## cubic indium nitride
PET-OMat-S (machine-learned potential) results
V/N: 16.1 Å^3/atom
lab value: InN (P63mc): volume = 15.39 Å³/atom (diffraction)

## V2C [P-31m]
SOGGA11 results
K_0: 220 GPa

## InGaB3As5 [Cm]
HSE06 results
remark: doubtful: it includes the strain energy of another functional's geometry
ΔE_f: -0.01 eV/atom

## NaRhTe₂ [R-3m]
PET-MAD-S 1.6 (machine-learned potential) results
lowest zone-center optical phonon frequency (negative if imaginary): 98.45 cm⁻¹

## ZrSn2SiO8 [Cmm2]
HSE06 results
calculated minimum direct energy gap: 3.837 eV

## calcium titanate [R-3]
GGA-PBEsol results
V/N: 11.9 Å^3/atom
lab value: CaTiO3 (Pnma): volume = 11.18 Å³/atom (298 K, diffraction)

## K2Na2MgZn3P4 [Fmm2]
HSE06 results
calculated electronic band gap: 1.63 eV

## Hf₂CuC [P6₃/mmc]
r²SCAN results
ΔE_f: -0.51 eV/atom

## Ba₃SrAg₄S₆ [Cm], with the lattice vectors of Ba₃SrAg₄Se₆
HSE06 results
remark: without LO-TO splitting
highest phonon wavenumber at q = 0 (without LO–TO splitting): 234 cm⁻¹

## InGaSTe₂ [Cc], (001) biaxial strain, ε = -0.5%
TPSSh results
calculated minimum direct energy gap: 2.003 eV

## MgZn₄Se₅ [I-4m2]
HSE06 results
calculated minimum direct energy gap: 2.599 eV

## CdPbS₂ [P4/mmm]
r²SCAN results
density of electronic states g(E) within roughly 0.2 eV on either side of the Fermi level: 0.104 states/eV per atom

## TaReS₃Se [P3m1]
revTPSS results
density of electronic states g(E) within roughly 0.2 eV on either side of the Fermi level: 0.673 states/eV per atom

## corundum-type vanadium(III) oxide
HSE12s results
V/N: 10.0 Å^3/atom
lab value: volume = 9.86 Å³/atom (diffraction)

## YPd2Al3 [P6/mmm]
HSE06 results
second-order elastic constant C33: 261.3 GPa
second-order elastic constant C44: 74.13 GPa
polycrystalline Poisson's ratio ν (Hill average): 0.251
longitudinal sound velocity v_l (polycrystalline): 5.965 km/s
transverse sound velocity v_t of the polycrystalline aggregate: 3.438 km/s
θ_D from elastic constants: 437.9 K

## cadmium metatantalate [C2/m]
GGA-PBEsol results
remark: without LO-TO splitting
highest phonon wavenumber at q = 0 (without LO–TO splitting): 833 cm⁻¹